Computed values

When 1T'-TaTe2 in C2/m is calculated with r2SCAN+rVV10, the magnetic moment is 0.00 μ_B/atom.
We ran r2SCAN meta-GGA on Ti3MoC4 (titanium molybdenum carbide) in No. 166 (spin-orbit: if heavy) and found that its r2SCAN resistivity of a square wire of width 8 nm at 300 K, including any spin-orbit correction is 67.7 μΩ cm.
When SrCaNi2H6 in P4/nmm is calculated with r2SCAN, from the optical spectrum, the Drude plasma frequency is 4.08 eV.
We ran r2SCAN meta-GGA on beta1-Cu3Al in Fm-3m and found that its current spin polarisation (positive for majority spin) is 0.00 %, its smallest principal value of the plasma frequency tensor is 9.25 eV, its intraband plasma frequency maximised over crystal directions is 9.25 eV, its bulk resistivity times mean free path, ρ0λ is 7.2 10⁻¹⁶ Ω m², its best-axis ρλ product is 7.2 10⁻¹⁶ Ω m² and its ρλ along the worst axis is 7.2 10⁻¹⁶ Ω m².
We ran r2SCAN+U on NiZn2SeO6 in No. 15 and found that its theoretical Eg^dir is 1.56 eV and its bandgap calculated with spin–orbit coupling (SOC) is 1.37 eV.
We ran r2SCAN+rVV10 on NaCdPO4 in Pnma and found that its average volume per atom is 12.6 Å³ per atom. When NaCdPO4 (Pna21) is measured, the volume is 12.71 Å³/atom (diffraction).
We ran PBEsol with the coupling to phonons on Ti4N3 (titanium nitride) in No. 65 and found that its linear specific heat coefficient is 12.51 mJ/(mol K²).
We ran r2SCAN, from the Fermi surface on LiTi3S4 (lithium titanium sulfide) in No. 164 and found that its mean plasma energy ħω_p is 1.98 eV.
When Hf2NbC3 (hafnium niobium carbide) in No. 164 is calculated with r2SCAN with the coupling to phonons, the electronic heat capacity coefficient γel (r2SCAN functional) is 5.42 mJ/(mol K²).
We ran r2SCAN, with independent particles on Ta2CAs2 in No. 166 and found that its imaginary part of the film's refractive index at 193 nm is 2.42 and its thin-film refractive index (n) at λ = 193 nm is 1.73.
We ran r2SCAN meta-GGA on Na3Li29Cu10Al22 intermetallic in No. 217 and found that its average volume per atom is 14.9 Å³ per atom.
When Ac2Si2O7 in No. 2 (temperature: 300) is calculated with Boltzmann equation in PET-MAD, on a structure that the potential relaxed and DFT didn't, the κC/(κP + κC) at 300 K (phonon BTE, ML potential) is 25.62 %, the Γ_4ph/Γ_total of heat-carrying modes (300 K, BTE, ML potential) is 10.9 %, the thermal-conductivity-weighted median phonon mean free path at 300 K from the BTE with a machine-learning interatomic potential is 8.9 nm, the 300 K lattice thermal conductivity (LTC) along a from the Peierls–Boltzmann equation using a machine-learned potential is 1.30 W/(m·K), the κL along b at 300 K (BTE, MLIP) is 1.27 W/(m·K) and the c-axis lattice thermal conductivity at 300 K from the Boltzmann transport equation with a machine-learned potential is 1.00 W/(m·K).
When the (11-20) surface of TiTaRe2 intermetallic in No. 166 is calculated with DFT (PBEsol), the electron work function is 4.77 eV.
When YIn4O6 (yttrium indium oxide) in No. 139 (spin-orbit: if heavy) is calculated with r2SCAN meta-GGA, the logarithmic average phonon frequency ω_log in r2SCAN, including any spin-orbit correction is 22.3 meV, the clean-limit λL (r2SCAN, SOC-corrected where applicable) is 96 nm, the r2SCAN superconducting coherence length in the clean limit, including any spin-orbit correction is 2452 nm and the product λ⟨ω²⟩ of EPC constant and mean square phonon frequency in r2SCAN, with any SOC correction is 335 meV².
When the (21-30) surface of BaPtSe3 (barium platinum selenide) in No. 194 is calculated with r2SCAN+rVV10 (remark: perhaps lowered by a distortion), the surface formation energy is 0.49 J/m^2.
We ran vdW-DF-cx on Re2Os intermetallic in No. 160 and found that its theoretical E_gap is 0.00 eV.
When In2GeS(110) surface in No. 122 is calculated with r2SCAN meta-GGA, the surface formation energy is 0.50 J/m^2.
When YCuGaSi (yttrium copper gallium silicide) in No. 63 is calculated with r2SCAN meta-GGA, the incompressibility is 105 GPa.
We ran r2SCAN meta-GGA on ZnGeN2 in No. 26 (temperature: 300) and found that its lattice thermal conductivity along the c axis at 300 K (BTE, r2SCAN) is 72.97 W/(m·K).
We ran the Bethe-Salpeter equation (on r2SCAN's bands) on AlScO3 perovskite in No. 62 (gap: HSE06) and found that its Eb^BSE (lowest singlet exciton) is 0.924 eV, its energy of the first bright exciton relative to the lowest singlet exciton is 96 meV, its E(first non-dark singlet) − E(S1) is 96 meV and its energy of the lowest singlet exciton relative to the lowest triplet is 100.9 meV.
We ran Boltzmann equation in r2SCAN on YOF in No. 13 (temperature: 300) and found that its average lattice thermal conductivity at 300 K (r2SCAN) is 2.42 W/(m·K), its mean relative phonon linewidth at 300 K (r2SCAN) is 3.5 % and its fraction of the phonon thermal conductivity carried by interband tunneling at 300 K (r2SCAN BTE) is 35.72 %.
When KRaHgAs (potassium radium mercury arsenide) in No. 216 is calculated with HSE06 hybrid DFT, the theoretical E_gap is 1.17 eV.
When Mo2AsTe4 in No. 166 is calculated with HSE06 hybrid DFT, the theoretical E_gap is 0.91 eV.
We ran r2SCAN meta-GGA on LiCa2NiN2 (lithium calcium nickel nitride) in No. 115 (remark: the magnetic order is undecided) and found that its magnetic moment is 0.17 μ_B/atom.
When ordered RuGa0.5Al0.5 in No. 225 is calculated with r2SCAN+rVV10, the theoretical E_gap is 0.00 eV.
When Mo6OsPt intermetallic in No. 200 is calculated with r2SCAN meta-GGA, the magnetic moment is 0.00 μ_B/atom.
When Bi4Te (bismuth telluride) in No. 156 is calculated with HSE06, intrinsic part, bands filled at 300 K, the intrinsic spin Hall conductivity calculated with HSE06 is 813 ħ/e S/cm and the collinear spin Hall conductivity from HSE06 with spins parallel to the spin current is 193 ħ/e S/cm.
We ran r2SCAN meta-GGA on PbLuBi3Si3O13 in P63 and found that its average volume per atom is 13.6 Å³ per atom.
When La8GeSb5 in No. 82 is calculated with r2SCAN+rVV10, the elastic shear modulus is 29 GPa and the Young's modulus (Y) is 75 GPa.
When NaCl-type ScAs is calculated with r2SCAN meta-GGA, the E_form is -1.59 eV atom⁻¹. In experiments on it, the formation enthalpy is -272.7 kJ/mol (NaCl type, 298 K).
When Sr4BiAsO in I4mm is calculated with derived from AMSET without the carriers' screening of phonons (r2SCAN's bands fitted to HSE06's, with spin-orbit coupling), and from the phonons' Boltzmann equation (r2SCAN+rVV10), the peak n-type ZT at 600 K with the lattice thermal conductivity scaled from 300 K is 0.16.
We ran r2SCAN meta-GGA on Ba4Pd2Ge (barium palladium germanide) in No. 122 and found that its magnetic moment is 0.00 μ_B/atom.